{"compound": "rubidium ferrite (RbFeO2)", "space_group": "No. 62", "method": "DFT (PBE)", "largest atomic moment [μB]": 3.16, "magnetisation [T]": 0.00, "lead of parallel spins over the best other order [meV per magnetic atom]": -680, "observed": "RbFeO2 (Pbca): ordered moment 3.925 μB (for Fe, neutron powder diffraction)"}
{"compound": "Os3Cr3Sr5O17", "space_group": "No. 8", "method": "r2SCAN meta-GGA", "largest atomic moment [μB]": 2.23, "magnetisation [T]": 0.00, "size of the spin polarisation at Fermi level [%]": 0.0}
{"compound": "FeTiSi", "space_group": "No. 62", "method": "r2SCAN meta-GGA", "largest atomic moment [μB]": 2.21, "magnetisation [T]": 0.58, "size of the spin polarisation at Fermi level [%]": 48, "lead of parallel spins over the best other order [meV per magnetic atom]": 23}
{"compound": "TiNa3F6", "space_group": "No. 14", "method": "r2SCAN+U", "remark": "the magnetic order is undecided", "largest atomic moment [μB]": 0.72, "magnetisation [T]": 0.09, "lead of parallel spins over the best other order [meV per magnetic atom]": 0.0}
{"compound": "Mn3SeS2", "space_group": "No. 63", "method": "HSE06 hybrid DFT", "largest atomic moment [μB]": 4.42, "magnetisation [T]": 0.00, "lead of parallel spins over the best other order [meV per magnetic atom]": -139}
{"compound": "LaEuScZrO6", "space_group": "P21", "method": "r2SCAN meta-GGA", "remark": "the magnetic order is undecided", "largest atomic moment [μB]": 6.67, "magnetisation [T]": 0.60, "lead of parallel spins over the best other order [meV per magnetic atom]": 0.0}
{"compound": "RbVWCl6", "space_group": "Cm", "method": "r2SCAN+U+rVV10", "largest atomic moment [μB]": 2.51, "magnetisation [T]": 0.27}
{"compound": "Cu3K4O6", "space_group": "No. 8", "method": "r2SCAN meta-GGA", "largest atomic moment [μB]": 0.56, "magnetisation [T]": 0.05, "lead of parallel spins over the best other order [meV per magnetic atom]": 3}
{"compound": "MnLiCs2Cl6", "space_group": "No. 139", "method": "r2SCAN+U", "largest atomic moment [μB]": 3.82, "magnetisation [T]": 0.17, "lead of parallel spins over the best other order [meV per magnetic atom]": 5}
{"compound": "Ni4La3CaO12", "space_group": "No. 111", "method": "r2SCAN meta-GGA", "largest atomic moment [μB]": 0.81, "magnetisation [T]": 0.16, "size of the spin polarisation at Fermi level [%]": 100, "lead of parallel spins over the best other order [meV per magnetic atom]": 7}
{"compound": "LiFe3O5", "space_group": "P1", "method": "r2SCAN meta-GGA", "largest atomic moment [μB]": 3.49, "magnetisation [T]": 0.00, "lead of parallel spins over the best other order [meV per magnetic atom]": -456}
{"compound": "TcZnCu2O6", "space_group": "No. 2", "method": "r2SCAN meta-GGA", "largest atomic moment [μB]": 0.58, "magnetisation [T]": 0.11, "size of the spin polarisation at Fermi level [%]": 100}
{"compound": "Ga4Fe4Mn4Y", "space_group": "No. 139", "method": "DFT (PBE)", "largest atomic moment [μB]": 2.72, "magnetisation [T]": 0.00, "size of the spin polarisation at Fermi level [%]": 0.0, "lead of parallel spins over the best other order [meV per magnetic atom]": -5}
{"compound": "Eu2RhPd", "space_group": "Pmma", "method": "r2SCAN meta-GGA", "remark": "the magnetic order is undecided", "largest atomic moment [μB]": 6.79, "magnetisation [T]": 0.00, "size of the spin polarisation at Fermi level [%]": 0.0, "lead of parallel spins over the best other order [meV per magnetic atom]": -2}
{"compound": "K2ScCrO4", "space_group": "P2/m", "method": "r2SCAN+U", "largest atomic moment [μB]": 2.51, "magnetisation [T]": 0.00, "lead of parallel spins over the best other order [meV per magnetic atom]": -1}
{"compound": "Co4BaKP4", "space_group": "No. 65", "method": "r2SCAN meta-GGA", "remark": "the magnetic order is undecided", "largest atomic moment [μB]": 0.39, "magnetisation [T]": 0.09, "size of the spin polarisation at Fermi level [%]": 45, "lead of parallel spins over the best other order [meV per magnetic atom]": 1}